Al2Si2O5(OH)4 in Cc
functional: hybrid DFT (HSE06)
calculated least direct gap: 7.23 eV
calculated band gap with spin-orbit coupling: 7.13 eV

Fe₂TiGe in #123
functional: DFT (r2SCAN)
electrons per atom (filled shells, Ge 4p): 3.4
band centre from the Fermi level (filled shells, Ge 4p): -3.62 eV

Li₃Ca₂RuO₆ in #12
functional: DFT (r2SCAN)
energy above hull: 35 meV/atom
cohesive energy: 4.93 eV/atom
density: 3.71 g/cm³

copper(I) sulfide (Cu₂S) in #166
functional: DFT (r2SCAN)
volume: 20.0 Å³ per atom
experiment: Cu2S (P43212): volume 15.02 Å³/atom (diffraction)